Computed values

- RbMoReAs2 in P-6m2: r²SCAN ΔH<sub>f</sub> -0.38 eV/atom
- LaMn2Ni3 in Pmma: r²SCAN net magnetic moment μ 0.00 Bohr magnetons per atom
- orthorhombic ScNiIn<sub>2</sub> in #63, without spin polarization: r²SCAN theoretical bandgap energy 0.00 eV
- C-type chromium metaphosphate: r2SCAN+U calculated density 3.09 g/cm³, formation energy ΔE<sub>cp</sub> relative to the most competing phases -45 meV/atom
- tetragonal SrPbS<sub>2</sub> in #123: r2SCAN+rVV10 average volume per atom 26.7 Å3/atom
- orthorhombic strontium stannate in #62: r²SCAN theoretical bandgap energy 2.63 eV [observed: optical gap 3.88 eV (298 K, direct allowed transition, undoped, UV-visible absorption)]
- tetragonal LiSiBO<sub>4</sub> in #82: r²SCAN calculated density 2.77 g/cm³, formation energy ΔE<sub>cp</sub> relative to the most competing phases -8 meV/atom, atomisation energy per atom 6.17 eV/atom
- monoclinic Li<sub>8</sub>Sb<sub>2</sub>S<sub>7</sub> in #3: r²SCAN ΔH<sub>f</sub> -1.10 eV/atom
- NbI3Br in P-1: r2SCAN+D4 ΔH<sub>f</sub> -0.71 eV/atom
- YScCl3 in C2/m: HSEsol ΔH<sub>f</sub> -2.04 eV/atom
- rhombohedral ZnMnF<sub>6</sub> in #148: r²SCAN average volume per atom 11.7 Å3/atom
- tetragonal lithium metaphosphate in #122: HSE average volume per atom 11.5 Å3/atom [observed: LiPO3 (P21/c): volume 11.91 Å³/atom (diffraction)]
- ZrPdSn in F-43m: HSE theoretical bandgap energy 0.66 eV
- Y2ScAlO6 in P21/c: r²SCAN calculated density 5.12 g/cm³, formation energy ΔE<sub>cp</sub> relative to the most competing phases 31 meV/atom, atomisation energy per atom 7.02 eV/atom
- orthorhombic Dy<sub>2</sub>MnSbO<sub>7</sub> in #74: r2SCAN+U (remark: 4f levels left out) theoretical bandgap energy 0.65 eV
- rhombohedral Ca<sub>8</sub>Mn<sub>2</sub>Se<sub>3</sub>S<sub>7</sub> in #166: r2SCAN+rVV10 net magnetic moment μ 0.00 Bohr magnetons per atom
- trigonal Rb<sub>3</sub>YV<sub>2</sub>O<sub>8</sub> in #164: r²SCAN theoretical bandgap energy 3.80 eV
- monoclinic Ga<sub>3</sub>Al<sub>2</sub>SbAs<sub>4</sub> in #5: r²SCAN calculated density 4.74 g/cm³, formation energy ΔE<sub>cp</sub> relative to the most competing phases 32 meV/atom, atomisation energy per atom 3.42 eV/atom
- rhombohedral magnesium dimolybdate in #148: r2SCAN+U net magnetic moment μ 0.00 Bohr magnetons per atom
- In3SiH3Te3 in Cm: r²SCAN calculated density 4.27 g/cm³, atomisation energy per atom 2.76 eV/atom
- trigonal HgNi<sub>2</sub>Te<sub>3</sub> in #164: r2SCAN+rVV10 B<sub>0</sub> 54 GPa
- monoclinic Ba<sub>2</sub>PI<sub>2</sub> in #12: HSE theoretical bandgap energy 1.53 eV
- vacancy-ordered double perovskite rubidium hexabromotellurate: HSEsol net magnetic moment μ 0.00 Bohr magnetons per atom
- W5Ge3 in I4/mcm: GGA-PBE average volume per atom 15.4 Å3/atom